Compound; Symmetry; Case; Theory; Remark; Result; experimental value
monoclinic Li₂MgMnO₄; No. 12; -; r2SCAN+U; -; mean atomic volume 9 Å3/atom; -
rhombohedral RbNbO₃; No. 160; -; DD-r2SCANH with spin-orbit coupling; -; calculated bandgap 4.7 eV; -
tetragonal TiSiAs; No. 129; -; PBEsol; -; square-wire resistivity ρ (w = 8 nm, T = 300 K) 29.6 micro-ohm cm; -
orthorhombic Sr₂BiVO₆; No. 36; -; r²SCAN; -; mean atomic volume 17 Å3/atom; -
rhombohedral HgSnF₆; No. 148; -; HSE06; -; calculated bandgap 4.5 eV; -
K2TeO3; P21/c; -; r2SCAN+rVV10; -; total magnetic moment per atom 0.0 μ_B/atom; -
tetragonal Tl₂HgF₂; No. 139; -; optB86b-vdW; -; mean atomic volume 23 Å3/atom; -
Y2Zn17; R-3m; -; r²SCAN; -; "width of the energy window where the principal components of Re ε differ in sign 0.00 eV; chroma C* 6; CIELAB L* 82; colour coordinate a* 1; yellowness (b*) -6; lowest principal plasma energy 4.38 eV"; -
hexagonal PbNbS₂; No. 187; -; r²SCAN; -; electron-phonon resistivity at 300 K 21 micro-ohm cm; -
PaRu2Ga; P4/mmm; -; r²SCAN; -; total magnetic moment per atom 0.0 μ_B/atom; -
orthorhombic SrPtSn; No. 62; -; r2SCAN+rVV10; -; mean atomic volume 24 Å3/atom; volume 23.97 Å³/atom (diffraction)
hexagonal ThRh₃B; No. 194; -; r²SCAN; -; total magnetic moment per atom 0.0 μ_B/atom; -
orthorhombic (NO₂)ClF₆; No. 65; -; the Bethe-Salpeter equation for an X-ray absorption spectrum (on r2SCAN's bands); -; BSE absorption cross-section at the first O K-edge peak 7.773 Mb; -
cubic PdCu₃N; No. 221; -; PBEsol, at 300 K with vibrations; -; mean atomic volume at T = 300 K from the PBEsol functional with lattice vibrations 11.30 Å3/atom; -
tetragonal SrPt₂Al₂; No. 139; wavelength: 633, thickness: 10; PBEsol; -; "chroma C* 22; integrated solar absorptance A_sol of an optically flat surface 31 %; daylight transmittance at a film thickness of 10 nm 39 %; width of the energy window where the principal components of Re ε differ in sign 0.00 eV; reflectance difference between polarizations at 633 nm 8 points; average C_abs/V of a small sphere in water (λ = 400–700 nm) 29.0 μm² per μm³"; -
Rb2TeO3; C2/m; -; the Bethe-Salpeter equation (on r2SCAN's bands); -; "total oscillator strength f_tot of the first bright exciton 0.40 per nm³; singlet–triplet energy gap ΔE_ST 737.8 meV; oscillator strength of the first bright exciton along its strongest polarization direction 1.2 per nm³; BSE binding energy of the lowest singlet exciton 1.842 eV; energy of the first bright exciton relative to the lowest singlet exciton 0.000 meV"; -
tetragonal Hf₃Ir₅B₂; No. 127; -; r²SCAN; -; "TDDFT reflectance at 58.4 nm 22.4 %; TDDFT reflectance at 30.4 nm 3.84 %; 1/α at 58.4 nm (TDDFT) 6.2 nm; 1/α at 30.4 nm (TDDFT) 7.6 nm"; -
NaSbS2; Cc; -; r2SCAN+rVV10; -; "m_h* along the heaviest direction 1.17 m_e; energy separation to the next band at the valence band maximum 0.55 eV; closest approach in energy of the next band to the lowest conduction band in the vicinity of the CBM 1.59 eV; smallest separation ΔE_min to the next band for near-edge hole states 0.42 eV; averaged effective mass of the heavier carrier type (electron or hole) 0.55 m_e"; -
orthorhombic K₃SrAg; No. 63; -; r2SCAN+rVV10; -; mean atomic volume 56 Å3/atom; -
CsCl-type ThBi; -; -; r²SCAN; -; "width of the energy window where the principal components of Re ε differ in sign 0.00 eV; chroma C* 5; CIELAB L* 78; colour coordinate a* -2; yellowness (b*) -5; lowest principal plasma energy 3.28 eV"; -
NaBrCl4; P4/mbm; -; r²SCAN; without LO-TO splitting; ω_max(Γ) 294 cm^-1; -
RbWSbO6; Ima2; -; r²SCAN; -; mean atomic volume 15 Å3/atom; -
orthorhombic RbAc₂CuTeSe₃; No. 63; -; r²SCAN; -; "high-frequency dielectric constant 5.75; frequency of the lowest Γ-point optical mode -5 cm^-1; highest phonon frequency at Γ with the non-analytical term correction 209 cm^-1"; -
monoclinic CsVOF₄; No. 14; -; HSE06; -; calculated lowest direct bandgap 5.43 eV; -